Benchmark for KCa4(BO3)3 (Ama2)

Volume: calculated: GGA-PBEsol 11.5 Å³/atom; r²SCAN 11.65 Å³/atom | measured: 11.73 Å³/atom (296 K, diffraction)